Within r2SCAN+D3(BJ), C₂H₈ClNOGe [#2] (at 4.5 GPa) is found to have an orientationally averaged effective hole mass (harmonic average) of 1.974 m₀.

Within SevenNet-0 (machine-learned potential), InGa4P3Sb2 [Imm2] (-0.8% uniaxial strain along [001]) is found to have an energy relative to the unstrained structure of 0.240 meV atom⁻¹ and a σ_uniaxial (tensile > 0) of -0.385 GPa.

Cr₈Os [#139] was studied in DFT-PBEsol, where its formation energy per atom equals 0.04 eV/atom.

Zr7Mo [I4/mmm] was studied in DFT-PBEsol, where its volume equals 20.9 Å3/atom.

Hf2V3Rh [R-3m] was studied in DFT-PBEsol, where its average DOS within approximately ±0.2 eV of the Fermi level equals 0.705 states/eV per atom, its G_Hill equals 68.25 GPa, its aggregate Young's modulus Y (VRH) equals 182.5 GPa, its elastic stiffness constant C11 equals 261.2 GPa, its elastic stiffness constant C12 equals 131.3 GPa and its elastic stiffness constant C13 equals 153.9 GPa.

Within PET-OMAD-S (machine-learned potential), epsilon-FeSi [#198] is found to have a G_Hill of 127.9 GPa, an aggregate Young's modulus Y (VRH) of 319.9 GPa, an elastic stiffness constant C11 of 367.7 GPa, an elastic stiffness constant C12 of 136.5 GPa, an elastic stiffness constant C44 of 136.8 GPa and a Poisson's ratio νH in the Hill approximation of 0.250. Measurements on it find a shear modulus of 116.5 GPa (ultrasonic interferometry with synchrotron X-rays), a Young's modulus of 312 GPa (polycrystal, 273 K, flexural resonance), a C11 of 346.3 GPa (single crystal, 6.5 K, ultrasonic pulse-echo), a C12 of 112.9 GPa (single crystal, 292.8 K, ultrasonic pulse-echo) and a C44 of 125.2 GPa (single crystal, 300 K).

Within TM, SmAuO₃ [#221] is found to have a volume of 13.6 Å3/atom.

Within SevenNet-0 (machine-learned potential), NaMoW₂Se₃ [#11] is found to have a formation energy per atom of -0.55 eV/atom.

Within DFT-r2SCAN, Fe₃Ni₂ [#164] is found to have an average DOS within approximately ±0.2 eV of the Fermi level of 0.624 states/eV per atom, a spin polarization around the Fermi energy of -56.77 % and a largest local magnetic moment (spin contribution) of 3.098 μB. In the lab, Fe0.6Ni0.4 (alloy, Fm-3m) shows an ordered moment of 2.44 μB (polycrystal, for Fe, 298 K, disordered, neutron scattering).

Within DFT-r2SCAN, KNa₂VO₄ [#121] is found to have a formation energy per atom of -2.40 eV/atom.

Within HISS, Y₂Ni₂O₇ [#227] is found to have a bulk modulus B0 of 233 GPa.

Sc₂PbZrO₆ [#146] was studied in G0W0+BSE, where its reflectance at 589 nm equals 16.62 % and its optical constant n at 589 nm equals 2.377.

Within MACE-MPA-0 (machine-learned potential), Sn₃In₂Se₃Te₃ [#12] is found to have a formation energy per atom of -0.32 eV/atom.

Within MACE-MPA-0 (machine-learned potential), Ru₇Rh₂Ni [#156] (-4.5% biaxial strain in the (0001) plane) is found to have an energy relative to the unstrained structure of 136.7 meV atom⁻¹ and a half-trace of the in-plane stress tensor (compression negative) of -38.37 GPa.

Na₂TlBr₃ [#71] was studied in PET-OMat-S (machine-learned potential), where its formation energy per atom equals -1.44 eV/atom.

Within rVV10, C₄₆H₄₄N₆Se₂ [#2] is found to have a density of 1.468 g/cc, a mean nearest-neighbor separation of 1.162 angstrom, a lattice constant a of 9.604 angstrom, a lattice parameter b of 9.994 angstrom, a cell length c of 10.89 angstrom and an average distance from the Se site to the atoms in its nearest-neighbour shell of 1.829 angstrom.